[PET-MAD-S 1.6 (machine-learned potential)] Sn4C3Ge (space group Amm2, no. 38): Debye temperature Θ_D from the average sound velocity = 330.7 K
[DFT-PBEsol] Hf4ZrN5 (space group R-3m, no. 166), +3% biaxial strain in the (010) plane: DOS near E_F (about ±0.2 eV) = 0.307 states/eV per atom, energy relative to the unstrained structure = 32.75 meV atom⁻¹, average in-plane stress (tensile positive) = 14.79 GPa
[PET-OMat-S (machine-learned potential)] CoZnCr4O8 (space group F-43m, no. 216): v_L (polycrystal) = 7.463 km s⁻¹, transverse sound velocity v_t of the polycrystalline aggregate = 4.026 km s⁻¹, Debye temperature Θ_D from the average sound velocity = 603.4 K
[DFT (LDA)] NaInW2O8 (space group P2/c, no. 13), P2/c order with 100% unlike pairs: formation energy from the elements = -2.39 eV per atom
[DFT-PBEsol] CaF2-type NiSi2: mean atomic volume = 13.1 Å^3/atom [measured: volume 13.17 Å³/atom (diffraction)]
[HSE06@PBE] Li2TeO3 (space group C2/c, no. 15), -3.6% biaxial strain in the (001) plane: calculated band gap E_g = 4.50 eV
[DFT (LDA)] GaAl2As3 (space group P3m1, no. 156): CBM effective mass = 0.08 m_e
[DFT (LDA)] AlBN2 (space group P-62m, no. 189): mean atomic volume = 10.6 Å^3/atom
[DFT-PBEsol] RuIrAg2Al5 (space group Pmm2, no. 25): mean atomic volume = 18.0 Å^3/atom
[PBE0@PBE] Cd2ZnS2Se (space group I-4m2, no. 119), -0.5% biaxial strain in the (001) plane: calculated band gap E_g = 2.71 eV
[DFT-PBEsol] KYHf2O6 (space group Amm2, no. 38), on the lattice of KLaHf2O6: calculated band gap E_g = 3.95 eV
[DFT-r2SCAN] PbAlAsSe (space group P4/mmm): DOS near E_F (about ±0.2 eV) = 0.212 states/eV per atom, avg. Fermi velocity v_F = 10.72 10⁵ m/s
[DFT-PBEsol] Ag3Sb (space group Pm-3m), at 15 GPa: DOS near E_F (about ±0.2 eV) = 0.268 states/eV per atom
[DFT-PBE] Ag2LiCl2Br (space group P3m1): CBM effective mass = 0.31 m_e
[DFT-PBEsol] Y2O2Te (space group I4/mmm): CBM effective mass = 1.97 m_e
[HSE06@PBE] SnSSe, sheet, -1.5% uniaxial strain in its plane, at right angles to a shortest lattice vector (remark: doubtful): EA = 5.30 eV
[Tersoff (force field)] GeSi4 (space group R3m, no. 160), +3% uniaxial strain along [11-20]: energy relative to the unstrained structure = 8.102 meV atom⁻¹, uniaxial normal stress (compression negative) = 4.246 GPa
[DFT-r2SCAN] hcp Al (space group P6_3/mmc, no. 194): mean atomic volume = 16.0 Å^3/atom [measured: Al (Fm-3m): volume 16.60 Å³/atom (diffraction)]
[DFT-PBEsol] Ta4NbC5 (space group C2/m, no. 12): formation energy from the elements = -0.67 eV per atom
[HSE06@PBE] Hf3ZrO8 (space group P-4m2, no. 115): calculated band gap E_g = 6.43 eV
[HSE06@PBE] Li2NbSbO6 (space group R3, no. 146): calculated minimum direct band gap = 5.023 eV
[DFT-PBEsol] R8 Sn (space group R-3): density = 6.523 g/cm³, mean NN distance = 2.848 Å, lattice parameter along the a axis = 11.28 Å, lattice parameter c = 6.584 Å, ⟨d⟩ from the Sn site to its 4 NNs = 2.873 Å [measured: Sn (A5, I41/amd): density 7.3 g/cm³ (298 K)]
[DFT-HSE06] LiLaTi2O6 (space group I-42m), at 1.5 GPa: calculated minimum direct band gap = 3.550 eV
[DFT-PBE] WCo2Al (space group Fm-3m, no. 225), spins alternating (001) planes: mean atomic volume = 12.7 Å^3/atom
[DFT (LDA)] GaS (space group P6_3/mmc, no. 194), started as NiAs type: DOS near E_F (about ±0.2 eV) = 0.295 states/eV per atom, avg. Fermi velocity v_F = 7.642 10⁵ m/s
[PBE+D3(BJ)] NbWV2S8 (space group P-6m2, no. 187), no spin (remark: doubtful): DOS near E_F (about ±0.4 eV) = 0.554 states/eV per atom
[rev-vdW-DF2] NbMoSe3S (space group P3m1, no. 156), -3% biaxial strain in the (0001) plane: density of states at the Fermi level = 0.511 states/eV per atom, energy relative to the unstrained structure = 25.57 meV atom⁻¹, average in-plane stress (tensile positive) = -6.858 GPa
[r²SCAN+rVV10] RuO2 (space group P42/mnm), +1.2% biaxial strain in the (001) plane: DOS near E_F (about ±0.2 eV) = 0.522 states/eV per atom
[DFT (LDA)] InSb (space group C2/m): DOS near E_F (about ±0.2 eV) = 0.585 states/eV per atom, avg. Fermi velocity v_F = 10.08 10⁵ m/s
[DFT-PBE] PdAuSn8 (space group C222, no. 21), +2% biaxial strain in the (001) plane: mean atomic volume = 26.0 Å^3/atom
[PET-OMat-S (machine-learned potential)] Hf3V2CN4 (space group R3m, no. 160): lowest zone-center optical phonon frequency (negative if imaginary) = 79.19 cm^-1
[DFT-PBE] WHfO4 (space group Cmmm, no. 65), at 8 GPa: DOS near E_F (about ±0.2 eV) = 0.712 states/eV per atom